Simulation summary

Fe2Ni9Si (No. 123) by HSE06 hybrid DFT -> cell volume per atom 11 Å^3/atom
AuRh7 (No. 225), +2.4% uniaxial strain along [110] by HSE06 hybrid DFT -> cell volume per atom 14 Å^3/atom
C8H4Cl2N2 (No. 15) by r2SCAN+D3(BJ) -> cell volume per atom 12 Å^3/atom [experiment: volume = 12.25 Å³/atom (120 K, diffraction)]
Ti3NbAlCo (No. 38) by DFT (PBEsol) -> cell volume per atom 15 Å^3/atom
Ag2FeGeSe4 (No. 31) by HSE06 hybrid DFT (remark: not the ground state) -> cell volume per atom 25 Å^3/atom
L12 trinickel silicide, +1% biaxial strain in the (110) plane by DFT (PBEsol) -> cell volume per atom 11 Å^3/atom
RbCuC2 (No. 131) by SevenNet-0 (machine-learned potential) -> cell volume per atom 26 Å^3/atom [experiment: volume = 25.13 Å³/atom (diffraction)]
Al5SiTe4 (No. 87) by DFT (PBEsol) -> cell volume per atom 23 Å^3/atom
MoAu5 (No. 65) by r2SCAN meta-GGA (remark: not the ground state) -> cell volume per atom 18 Å^3/atom
YLuZn2P2O2 (No. 10) by DFT (PBEsol) -> cell volume per atom 16 Å^3/atom
CuNi2AuIn2 (No. 65) by DFT (PBEsol) -> cell volume per atom 17 Å^3/atom
NaLiHfTeO6 (No. 146) by r2SCAN meta-GGA -> cell volume per atom 12 Å^3/atom
Ta3Nb2Rh (No. 123), +0.75% biaxial strain in the (001) plane by MACE-MPA-0 (machine-learned potential) -> cell volume per atom 18 Å^3/atom
Mo3Nb (No. 63) by r2SCAN meta-GGA -> cell volume per atom 16 Å^3/atom
SnGe4C7 (P3m1) by DFT (PBEsol) -> cell volume per atom 11 Å^3/atom
Pd2InBi3 (No. 38) by DFT (PBEsol) -> cell volume per atom 24 Å^3/atom
TaMnCo2 (No. 123), spins 120° spiral by DFT (PBEsol) -> cell volume per atom 12 Å^3/atom
V5AlC2 (No. 71) by PET-OMat-S (machine-learned potential) -> cell volume per atom 12 Å^3/atom
moganite (silica), -3% uniaxial strain along [100] by non-SCC DFTB (tight binding) -> cell volume per atom 12 Å^3/atom [experiment: unstrained SiO2 (C2/c): volume = 12.67 Å³/atom (298 K, diffraction)]
Nb5MnRh4 (No. 123) by DFT (PBEsol) -> cell volume per atom 15 Å^3/atom
TiTa2Mo (P4/mmm) by PET-MAD-S 1.6 (machine-learned potential) -> cell volume per atom 17 Å^3/atom
Mg2HgMnTe4 (P3m1) by WC (remark: not the ground state) -> cell volume per atom 33 Å^3/atom
Sc5AgS8 (No. 216), +1% biaxial strain in the (111) plane by SevenNet-l3i5 (machine-learned potential) -> cell volume per atom 22 Å^3/atom
ScSH (No. 187) by TM -> cell volume per atom 12 Å^3/atom